Q: What does HSEsol give for rutile (TiO2) (-2% biaxial strain in the (001) plane)?
A: The calculated E_gap is 3.31 eV.
Measurements on unstrained TiO2 (rutile, P42/mnm) find a band gap of 3.0 eV.

Q: What does HSE06@PBE give for matlockite-type BaFBr?
A: The calculated E_gap is 6.07 eV.
Measurements on it find an optical gap of 7.6 eV (excitation spectrum threshold).

Q: What does r2SCAN0 give for orthorhombic MgSnTa2O8 in #38 (+1% biaxial strain in the (010) plane, other dimensions held)?
A: The calculated E_gap is 4.77 eV.

Q: What does GFN1-xTB (tight binding) give for lonsdaleite (C) in #194?
A: The atomic volume is 5.6 Å^3/atom.
As measured, C (P63/mmc) has a volume of 5.66 Å³/atom (diffraction).

Task: estimate the r²SCAN result for hexagonal ordered Ni2Ge0.5Si0.5 in #187.
Answer: density of states N(E) averaged over approximately EF ± 0.2 eV 0.579 states/eV per atom

Task: estimate the GGA-PBE result for pyrite-type MgTe2 in #205 (remark: without LO-TO splitting).
Answer: highest optical phonon frequency at Γ 211 cm-1

Q: What does GGA-PBEsol give for orthorhombic ordered TiTa0.5Nb0.5O4 in #30 (on the lattice of Al2TaNbO8)?
A: The average nearest-neighbor distance is 1.931 Å and the average Ti-site bond length (6 nearest neighbors) is 1.941 Å.

Q: What does GGA-PBE give for NiRu in P4/mmm?
A: The atomic volume is 12.3 Å^3/atom.

Q: What does MACE-MPA-0 (machine-learned potential) give for cubic ScNiAs in #216?
A: The atomic volume is 16.4 Å^3/atom.

Task: estimate the PBE+D3(BJ) result for rhombohedral ordered CdS0.6Se0.4 in #160 (remark: doubtful: it includes the strain energy of another functional's geometry).
Answer: ΔHf -0.61 eV/atom

Q: What does GGA-PBEsol give for SnGeSi12 in R3m?
A: The atomic volume is 21.1 Å^3/atom.

Q: What does GGA-PBE give for cubic TlSe in #216?
A: The density of states N(E) averaged over approximately EF ± 0.2 eV is 0.681 states/eV per atom, the average electron speed at the Fermi level is 4.218 10⁵ m/s and the E − E(I4/mcm) is 92.20 meV atom⁻¹.

Q: What does GGA-PBEsol give for tetragonal Sn2ZrPbO6 in #123?
A: The harmonic average of the effective mass of holes over crystal directions is 0.458 m_e.

Q: What does LDA give for tetragonal ordered Cd0.2Zn0.8Te in #119 (+0.5% biaxial strain in the (001) plane)?
A: The atomic volume is 29.0 Å^3/atom.

Task: estimate the LDA result for CsCl-type RuSi in #221 (remark: doubtful).
Answer: density of states N(E) averaged over approximately EF ± 0.2 eV 0.126 states/eV per atom

Q: What does r²SCAN give for SnS in F-43m (remark: doubtful: it includes the strain energy of another functional's geometry)?
A: The E − E(Pnma) is 391.1 meV atom⁻¹.

Q: What does GGA-PBEsol give for monoclinic LiGeTaO5 in #15 (+1.2% uniaxial strain along [010])?
A: The calculated min. direct gap is 3.810 eV.

Q: What does PET-MAD-S 1.6 (machine-learned potential) give for orthorhombic Au4PbSnP4 in #38 (at 1 GPa)?
A: The atomic volume is 20.6 Å^3/atom.

Q: What does PET-OMat-S (machine-learned potential) give for tetragonal Ga7As6Sb in #119?
A: The elastic tensor component C44 is 45.51 GPa.

Task: estimate the GGA-PBEsol result for a two-dimensional structure of BiScSeTe2.
Answer: unit-cell edge length a 4.083 Å, unit-cell parameter b 7.189 Å, average nearest-neighbor distance 2.868 Å, out-of-plane distance between the outermost atoms 7.045 Å, min. Te–1NN distance 2.868 Å and maximum distance from Te to its first-shell neighbors 2.955 Å

Task: estimate the MS2 result for full-Heusler LiRhGa2.
Answer: density of states N(E) averaged over approximately EF ± 0.2 eV 0.367 states/eV per atom and average electron speed at the Fermi level 8.601 10⁵ m/s

Task: estimate the r²SCAN result for SnGe2O6 in C2 (P1 order with 33% unlike pairs).
Answer: calculated density 4.571 g/cc, average nearest-neighbor distance 1.793 Å, unit-cell edge length a 8.785 Å, unit-cell parameter b 5.007 Å, unit-cell edge length c 11.89 Å and lattice parameter β (conventional cell) 90.21 deg

Q: What does GGA-PBEsol give for rhombohedral Hf6TiC7 in #166?
A: The density of states N(E) averaged over approximately EF ± 0.4 eV is 0.155 states/eV per atom.

Q: What does AM05 give for orthorhombic Mn3FePd3Ni in #44 (+3% uniaxial strain along [100], other dimensions held) (remark: not the ground state)?
A: The density of states N(E) averaged over approximately EF ± 0.2 eV is 0.839 states/eV per atom, the spin polarisation in the vicinity of the Fermi level is -64.40 % and the maximum local spin moment is 3.734 μ_B.

Q: What does r²SCAN give for rhombohedral Mg2AsBr in #160 (remark: doubtful)?
A: The harmonic average of the effective mass of holes over crystal directions is 0.358 m_e.

Task: estimate the LAK result for willemite-II Si3N4 (remark: doubtful: it includes the strain energy of another functional's geometry).
Answer: ΔHf -1.16 eV/atom
In experiments on Si3N4 (P63), the formation enthalpy is -828 kJ/mol (powder, 298.15 K, fluorine combustion calorimetry).

Q: What does PET-MAD-S 1.6+D3(BJ) (machine-learned potential) give for YScInN3 in Imm2?
A: The bulk modulus is 185 GPa.

Task: estimate the GGA-PBEsol result for trigonal MgCuNF in #156.
Answer: atomic volume 13.3 Å^3/atom

Task: estimate the GFN1-xTB (tight binding) result for wurtzite CuCl in P63mc (+1.6% uniaxial strain along [1-100], other dimensions held).
Answer: harmonic average of the effective mass of holes over crystal directions 2.794 m_e, ΔE vs. the undeformed cell 1.257 meV atom⁻¹ and axial stress under uniaxial loading (tensile positive) 1.206 GPa
Experiment gives unstrained CuCl (F-43m) a hole mass of 2 m_e.

Task: estimate the PBE+D3(BJ) result for trigonal TaMoS2Se2 in #156 (at 3 GPa).
Answer: unit-cell edge length a 3.258 Å, unit-cell edge length c 11.98 Å, calculated density 7.523 g/cc, average nearest-neighbor distance 2.464 Å, min. S–1NN distance 2.407 Å and maximum distance from S to its first-shell neighbors 2.437 Å

Task: estimate the GGA-PBE result for trigonal CaSc2Si2O8 in #165 (-0.8% biaxial strain in the (0001) plane).
Answer: ΔE vs. the undeformed cell 0.768 meV atom⁻¹ and avg. in-plane stress (+ = tension) -0.965 GPa

Q: What does r²SCAN give for monoclinic ordered Sn0.5625Si0.4375 in #8?
A: The calculated min. direct gap is 0.163 eV.